When O6 Pb2 Sn1 Ti1 (space group Pmm2) (-0.5% biaxial strain in the (001) plane) is calculated with revPBE, the calculated minimum vertical band gap is 1.914 eV.

When As1 In6 P5 (space group P3m1) is calculated with PBEsol, the calculated minimum vertical band gap is 0.272 eV.

We ran HSE06@PBE on SnGe3Si2N8 (space group Pm) (+1.5% biaxial strain in the (001) plane) and found that its calculated minimum vertical band gap is 3.882 eV.

When Al1 In1 N3 Sc1 (space group Cm) is calculated with HSE06, the calculated minimum vertical band gap is 2.993 eV.

When In1 N3 Sc2 (space group P-3m1) is calculated with B3LYP, the calculated minimum vertical band gap is 3.743 eV.

We ran LDA on cubic diamond (carbon) and found that its calculated minimum vertical band gap is 5.533 eV. Measurements on it find a smallest direct gap of 7.3 eV (diamond).

We ran rev-vdW-DF2 on β-tin monoselenide (+1.6% biaxial strain in the (010) plane, other dimensions held) (remark: doubtful) and found that its calculated minimum vertical band gap is 0.579 eV. In experiments on unstrained SnSe (orthorhombic (GeS-type, Pnma)), the smallest direct gap is 1.07 eV (single crystal, 20 K, photoreflectance).

We ran PBE0@PBE on GaAl2As3 (space group Imm2) and found that its calculated minimum vertical band gap is 2.824 eV.

We ran PBE+D3(BJ) on Mo1 S2 Se2 W1 (space group P3m1) (+2% biaxial strain in the (0001) plane) (remark: doubtful: the gap is so narrow that the bands may be crossed or inverted) and found that its calculated minimum vertical band gap is 0.835 eV. When Mo1 S2 Se2 W1 (alloy, P63/mmc) is measured, the optical gap is 1.74 eV (nanostructure, UV-Vis absorbance).

When O6 Pb1 Sr1 Zr2 (space group Pmm2) (-1.6% biaxial strain in the (010) plane) is calculated with HSE06, the calculated minimum vertical band gap is 4.859 eV.

When Ge1 Si7 (space group Amm2) (+1% uniaxial strain along [001], other dimensions held) is calculated with HSE06, the calculated minimum vertical band gap is 1.361 eV.

We ran GW (G0W0@PBE) on α-cesium tin tribromide (+2% uniaxial strain along [110]) and found that its calculated minimum vertical band gap is 1.362 eV.